BaZrInSi2 [Cmmm]; PET-OMat-S (machine-learned potential) (remark: without LO-TO splitting); highest Γ-point phonon frequency: 422 1/cm
Ba1 O9 Ru3 Sr2 [P4/mmm, no. 123]; MACE-MPA-0 (machine-learned potential) (remark: without LO-TO splitting); highest Γ-point phonon frequency: 610 1/cm
Mg1 Pb1 Se2 [R3m, no. 160]; RPBE (remark: without LO-TO splitting); highest Γ-point phonon frequency: 243 1/cm
Br4 Ca1 Cd1 [C2/m, no. 12]; PBEsol+D3 (remark: without LO-TO splitting); highest Γ-point phonon frequency: 237 1/cm
KMgAs [P4/nmm]; PBEsol (remark: without LO-TO splitting); highest Γ-point phonon frequency: 295 1/cm
B3 In1 Sb4 [R3m, no. 160]; PET-OMat-S (machine-learned potential) (remark: without LO-TO splitting); highest Γ-point phonon frequency: 610 1/cm
vacancy-ordered double perovskite Cs2SnCl6; r2SCAN (remark: without LO-TO splitting); highest Γ-point phonon frequency: 299 1/cm; vs measured: highest zone-centre phonon = 308 cm⁻¹ (vacancy-ordered double perovskite, powder, Raman spectroscopy)
Ag2 Al1 O4 Sc1 [P-6m2, no. 187]; MACE-MPA-0+D3(BJ) (machine-learned potential) (remark: without LO-TO splitting); highest Γ-point phonon frequency: 662 1/cm
Ge1 Sn1 [I-4m2, no. 119]; PET-OMat-S (machine-learned potential) (remark: without LO-TO splitting); highest Γ-point phonon frequency: 135 1/cm
B1 InN; LDA (remark: without LO-TO splitting); highest Γ-point phonon frequency: 278 1/cm; vs measured: InN (F-43m): highest zone-centre phonon = 457 cm⁻¹ (film, Raman scattering)
In1 Pb1 Pt1 [Imma, no. 74]; PET-OMat-S (machine-learned potential) (remark: without LO-TO splitting); highest Γ-point phonon frequency: 168 1/cm
Ag2 C1 Mg2 S1 [P4mm, no. 99]; PBEsol (remark: without LO-TO splitting); highest Γ-point phonon frequency: 569 1/cm
O6 Pb2 Ti1 Zr1 [P4/mmm, no. 123]; PBEsol (remark: doubtful; without LO-TO splitting); highest Γ-point phonon frequency: 740 1/cm
ZnGaPS [R3m]; PBEsol (remark: without LO-TO splitting); highest Γ-point phonon frequency: 372 1/cm
t-ZrO2, uniaxially strained by +1.2% along [001]; RPBE (remark: without LO-TO splitting); highest Γ-point phonon frequency: 612 1/cm; vs measured: unstrained ZrO2 (tetragonal, P42/nmc): highest zone-centre phonon = 648 cm⁻¹ (powder, Raman spectroscopy)
Cd2 Pt1 Zn1 [P4/mmm, no. 123]; PBEsol (remark: without LO-TO splitting); highest Γ-point phonon frequency: 187 1/cm
C2 Si1 Zr1 [P63mc, no. 186]; LDA (remark: without LO-TO splitting); highest Γ-point phonon frequency: 820 1/cm
CuPt-ordered Ga2PAs, uniaxially strained by +0.5% along [11-20]; GFN1-xTB (tight binding) (remark: without LO-TO splitting); highest Γ-point phonon frequency: 303 1/cm
Ge5 Si1 [P3m1, no. 156]; PBEsol (remark: without LO-TO splitting); highest Γ-point phonon frequency: 392 1/cm
Cu1 Fe1 Ir2 Ti4 [R-3m, no. 166]; MACE-MPA-0 (machine-learned potential) (remark: without LO-TO splitting); highest Γ-point phonon frequency: 261 1/cm
rutile SnO2, +1.2% (110) biaxial strain; r2SCAN+D3(BJ) (remark: without LO-TO splitting); highest Γ-point phonon frequency: 752 1/cm; vs measured: unstrained SnO2 (rutile, P42/mnm): highest zone-centre phonon = 776 cm⁻¹ (single crystal, B2g, Raman)
Lu2 O7 Sn2 [C2/m, no. 12]; PBEsol (remark: without LO-TO splitting); highest Γ-point phonon frequency: 881 1/cm
Sc1 Si1 Y1 [I4/mmm, no. 139]; PBE (remark: without LO-TO splitting); highest Γ-point phonon frequency: 272 1/cm
cubic perovskite SnHfO3, under an applied pressure of 3 GPa; PBEsol (remark: without LO-TO splitting); highest Γ-point phonon frequency: 618 1/cm